Computed values

triclinic ZnSnGePBi (P1, #1)
functional: v2-sregTM
D(E) averaged from about 0.4 eV below to about 0.4 eV above E$_{F}$: 0.184 states/eV per atom

alpha-PbO2-type SnO$_{2}$
functional: HSE06+BSE
R(589 nm): 13.55 %
index of refraction n for 589 nm light: 2.165
expt.: SnO2 (rutile, P42/mnm): refractive index 2 (approximate)

hexagonal lanthanum cerium copper silicide LaCeCu$_{2}$Si$_{2}$ (P-6m2, #187), 2 + 2 superlattice
functional: PBEsol
bulk modulus K: 92 GPa

orthorhombic strontium iron copper oxide Sr$_{2}$FeCuO$_{4}$ (Amm2, #38), 1 + 1 superlattice
functional: HSE06
magnetization M: 0.60 μ_B/atom

hexagonal La$_{2}$CoNi intermetallic (P-6m2, #187), 4 + 4 superlattice
functional: PBEsol
ΔH$_{f}$: -0.17 eV atom⁻¹

monoclinic Fe$_{3}$CoPd$_{2}$ intermetallic (P2/m, #10)
functional: vdW-DF2
D(E) averaged from about 0.4 eV below to about 0.4 eV above E$_{F}$: 0.785 states/eV per atom
DOS spin polarization near E$_{F}$: -40.25 %
maximum local spin moment: 2.741 μ_B

A15 Mo$_{3}$Ge
functional: r2SCAN
ΔH$_{f}$: -0.16 eV atom⁻¹
expt.: formation enthalpy -21 kJ/mol

alpha-AgGaO$_{2}$ (R-3m, #166)
functional: HSE06
a-axis lattice constant: 2.997 angstrom
lattice constant c: 18.56 angstrom
density ρ: 7.230 g/cm³
average distance from each atom to its closest neighbor: 2.022 angstrom
mean separation ⟨d⟩ between gallium and its 6 closest neighbors: 1.997 angstrom
expt.: a = 2.989, c = 18.534 Å (3-layer polytype, powder)

tetragonal scandium nitride ScN (P4$_{2}$/mnm, #136)
functional: r2SCAN
calculated E$_{gap}$: 2.43 eV
expt.: ScN (Fm-3m): band gap 0.9 eV

tetragonal cesium rubidium cadmium antimonide CsRbCd$_{2}$Sb$_{2}$ (P4mm, #99)
functional: PBEsol
D(E) averaged from about 0.4 eV below to about 0.4 eV above E$_{F}$: 0.110 states/eV per atom
Voigt–Reuss–Hill shear modulus: 10.37 GPa
Young's modulus (Voigt–Reuss–Hill average): 26.46 GPa
C$_{11}$: 43.55 GPa
C$_{12}$: 10.00 GPa
C$_{13}$: 12.34 GPa

monoclinic Sr$_{2}$Sb$_{2}$O$_{4}$BrCl (Pm, #6), 1 + 1 superlattice
functional: r2SCAN
hole effective mass (harmonic mean over directions): 1.215 mₑ

4H-SiC
functional: HSE06+BSE
index of refraction at 589 nm (excitons included): 2.724
expt.: refractive index 2.7 (4H)